Calculated properties

- half-Heusler ZrPdSn, (111) biaxial strain, ε = +2%: SCAN0 calculated direct band gap 2.276 eV, strain energy E_s 13.73 meV/atom, ⟨σ_∥⟩ (tension positive) 5.146 GPa
- HfSn3S3Se5 (#156), +1% uniaxial strain parallel to [11-20]: HSE06+D3(BJ) calculated direct band gap 1.493 eV, strain energy E_s 0.858 meV/atom, uniaxial stress (tension positive) 1.155 GPa
- InGa2PAs2 (#8): HSE06 calculated direct band gap 1.228 eV
- AgCuCdSnSeS3 (P1): HISS calculated direct band gap 1.686 eV
- GeSi5 (#44), +1% uniaxial strain parallel to [001]: WC calculated direct band gap 0.977 eV
- 2H beta-GaSe, at 2 GPa: HSE06+D3(BJ) calculated direct band gap 1.912 eV [lab value: GaSe (P63/mmc) at ambient pressure: smallest direct gap = 1.97 eV (powder, diffuse reflectance)]
- In6P3AsSb2 (P3m1), -1.5% uniaxial strain along [1-100]: HISS calculated direct band gap 0.296 eV
- SiP (#160), +1% uniaxial strain parallel to [1-100]: HSE06+D3(BJ) calculated direct band gap 2.641 eV [lab value: unstrained SiP (Cmc21): band gap = 1.71 eV]
- RbIn2ClBr2 (#139), at the lattice parameters of KIn2ClBr2: HSE06 calculated direct band gap 2.394 eV
- LiTaO2 (#194): mTASK calculated direct band gap 2.370 eV
- Zr2Pt2GaSb (#122), +2.4% uniaxial strain parallel to [110]: DD-PBE0 calculated direct band gap 1.188 eV
- SrCaTe2 (#166): LDA calculated direct band gap 2.283 eV
- bixbyite In2O3, (111) biaxial strain, ε = +1.5%: DD-r2SCANH calculated direct band gap 3.369 eV [lab value: unstrained In2O3 (cubic, Ia-3): band gap = 2.8 eV]
- Sr4PbSe5 (I4/m): PBEsol calculated direct band gap 2.160 eV
- PNO2F6 (Cmmm), at 0.5 GPa: mBJ calculated direct band gap 4.314 eV
- RbTaF6 (Fm-3m), +2% uniaxial strain along [001], other dimensions held: HSE06 calculated direct band gap 8.785 eV